InAgCs2Cl6 double perovskite
functional: DFT (r2SCAN)
unit cell dimension a: 10.51 Å
density ρ: 4.009 g/cm3
mean NN distance: 2.792 Å
avg. distance from Cl to its 2 NNs: 2.628 Å
experimental value: a = 10.481 Å (cubic double perovskite (elpasolite), powder XRD)